PS3F (Pc)
functional: PET-MAD-S 1.6+D3(BJ) (machine-learned potential)
volume: 22.9 Å³/atom

WAlO4 (C2/m)
functional: DFT (r2SCAN)
volume: 9.9 Å³/atom
measured: volume 9.78 Å³/atom (diffraction)